{"formula": "monoclinic Hf1 Pt1 Se4", "sg": "C2/m", "xc": "rev-vdW-DF2", "formation enthalpy [eV/atom]": -0.8}
{"formula": "trigonal C4 Cr2 Si1 Zr1", "sg": "P3m1", "xc": "optB88-vdW", "remark": "doubtful: it includes the strain energy of another functional's geometry", "formation enthalpy [eV/atom]": 0.0}
{"formula": "trigonal Hf2 Se10 Sn2 Zr1", "sg": "P-3m1", "case": "+2% biaxial strain in the (0001) plane", "xc": "HSE06+D3", "theoretical Eg^dir [eV]": 1.808, "strain energy Es [meV/atom]": 8.394, "half-trace of the in-plane stress tensor (compression negative) [GPa]": 2.530}
{"formula": "trigonal Al2 N2 Nb1 Ti3", "sg": "P3m1", "xc": "r²SCAN", "unit cell dimension a [Å]": 2.990, "cell length c [Å]": 13.78, "ρ [g/cm^3]": 4.958, "mean distance to the closest neighbouring atom [Å]": 2.276}
{"formula": "tetragonal Co1 Nb6", "sg": "I4/mmm", "xc": "r²SCAN", "mean atomic volume [Å3/atom]": 17}
{"formula": "tetragonal Au2 Mg1 S4 Si1", "sg": "I-42m", "xc": "HSE06", "mean atomic volume [Å3/atom]": 21}
{"formula": "Ta3W", "sg": "Immm", "case": "+3.6% shear strain between [100] and [010]", "xc": "r²SCAN+rVV10+SOC", "D(E) averaged from about 0.2 eV below to about 0.2 eV above EF [states/eV per atom]": 0.911, "avg. Fermi velocity vF [10⁵ m/s]": 4.815}
{"formula": "Ni3Ag", "sg": "Pm-3m", "xc": "OFR2", "spin polarization near the Fermi level [%]": -67.41, "largest local magnetic moment (spin contribution) [μB]": 0.534}
{"formula": "Sc8C2N2Se3S", "sg": "C2/m", "case": "-1.5% biaxial strain in the (001) plane", "xc": "WC", "D(E) averaged from about 0.4 eV below to about 0.4 eV above EF [states/eV per atom]": 0.272}
{"formula": "triclinic Al2 Se2 Te1", "sg": "P1", "xc": "PBEsol", "remark": "doubtful", "electron band mass [m_0]": 0.40}
{"formula": "tetragonal Al5 Co2 Ni2 Ru1", "sg": "P4mm", "xc": "LDA", "net magnetization [μB per atom]": 0.0}
{"formula": "Sc4Ni6SnGe3", "sg": "Pm", "case": "at 3 GPa", "xc": "r²SCAN", "unit cell dimension a [Å]": 7.256, "lattice parameter b [Å]": 4.161, "cell length c [Å]": 7.341, "ρ [g/cm^3]": 6.899, "mean distance to the closest neighbouring atom [Å]": 2.519, "shortest Sc nearest-neighbour distance [Å]": 2.456}
{"formula": "LiCoC2O6", "sg": "R-3", "xc": "WC", "remark": "doubtful: it includes the strain energy of another functional's geometry", "formation enthalpy [eV/atom]": -1.5}
{"formula": "hexagonal Co3 Mn1", "sg": "P63/mmc", "xc": "HSE06", "theoretical Eg [eV]": 0.0}
{"formula": "hexagonal Mo3 Ni2 O8", "sg": "P63mc", "case": "+1% uniaxial strain along [0001]", "measured": "unstrained Mo3 Ni2 O8 (hexagonal, polar honeycomb M2Mo3O8 type, P63mc): ordered moment 1.1 μB (single crystal, for Ni, 2 K, single-crystal neutron diffraction)", "xc": "r²SCAN", "remark": "doubtful: a label or description may not fit the structure that was computed", "D(E) averaged from about 0.4 eV below to about 0.4 eV above EF [states/eV per atom]": 0.255, "spin polarization near the Fermi level [%]": -66.30, "largest local magnetic moment (spin contribution) [μB]": 1.650, "strain energy Es [meV/atom]": 0.411, "uniaxial stress σ (positive in tension) [GPa]": 1.563}
{"formula": "Ca2ZnSeO6", "sg": "R-3", "xc": "PBEsol", "bulk modulus B0 [GPa]": 146}